According to r²SCAN, SrGaSn [P63/mmc] has a bulk elastic modulus of 43 GPa.

At the r²SCAN level, Ti$_{3}$CO [C2/c, no. 15] shows a bulk elastic modulus of 187 GPa.

At the r²SCAN level, MnPd$_{5}$ [P-62m, no. 189] shows a bulk elastic modulus of 168 GPa.

At the r²SCAN level, CoAsS [Pmn2$_{1}$, no. 31] shows a bulk elastic modulus of 141 GPa.

According to r²SCAN, BaSn2Br6 [P-31m] has a bulk elastic modulus of 21 GPa.

According to r²SCAN, Ba$_{3}$Ir$_{2}$O$_{7}$ [I4/mmm, no. 139] has a bulk elastic modulus of 140 GPa.

At the r²SCAN level, SrZr(BO$_{3}$)$_{2}$ [R-3, no. 148] shows a bulk elastic modulus of 110 GPa.

At the r2SCAN+rVV10 level, HfO2 [P42/nmc] shows a bulk elastic modulus of 210 GPa. As measured, HfO2 (PbCl2 type, Pnma) has a bulk modulus of 340 GPa.

According to r2SCAN+U+rVV10, YMoO$_{3}$ [Pnma, no. 62] has a bulk elastic modulus of 190 GPa.

At the PBEsol level, HfZr$_{5}$N$_{6}$ [P6$_{3}$/mcm, no. 193] shows a bulk elastic modulus of 268 GPa.

According to r²SCAN, BaAu$_{2}$Cd$_{5}$ [Immm, no. 71] has a bulk elastic modulus of 55 GPa.

According to r²SCAN, terbium titanium nitride (TbTi4N6) [Cmcm] has a bulk elastic modulus of 239 GPa.

According to r²SCAN, Th2Rh3Sn5 [Cmc21] has a bulk elastic modulus of 116 GPa.

According to r²SCAN, Gd$_{2}$MoO$_{6}$ [C2/c, no. 15] has a bulk elastic modulus of 119 GPa.

According to r²SCAN, Hf$_{5}$Ga$_{2}$C$_{3}$ [R-3m, no. 166] has a bulk elastic modulus of 161 GPa.

According to r2SCAN+U, CaMnSi2O6 [C2/c] has a bulk elastic modulus of 107 GPa. Experiment gives it a bulk modulus of 97.3 GPa (single crystal, high-pressure single-crystal X-ray diffraction).

At the r²SCAN level, inverse Heusler Mn$_{2}$CoSi [F-43m, no. 216] shows a bulk elastic modulus of 167 GPa.

According to r²SCAN, clinoenstatite (MgSiO$_{3}$) has a bulk elastic modulus of 116 GPa. Measurements on MgSiO3 (P21/c) find a bulk modulus of 111 GPa (clinoenstatite, 300 K).

According to r²SCAN, Ti$_{2}$Pd$_{2}$Au [Cmcm, no. 63] has a bulk elastic modulus of 167 GPa.

At the r²SCAN level, ZnAlPS [R3m, no. 160] shows a bulk elastic modulus of 83 GPa.

According to r2SCAN+U, dolomite-type MnSn(BO$_{3}$)$_{2}$ has a bulk elastic modulus of 153 GPa.

According to r²SCAN, pyrochlore Gd$_{2}$Zr$_{2}$O$_{7}$ has a bulk elastic modulus of 177 GPa. Experimentally, it has a bulk modulus of 174 GPa (ultrasonic pulse-echo).

According to r²SCAN, V$_{2}$MoRe [Fm-3m, no. 225] has a bulk elastic modulus of 273 GPa.

At the r2SCAN+rVV10 level, K$_{2}$LiSb [Cmcm, no. 63] shows a bulk elastic modulus of 16 GPa.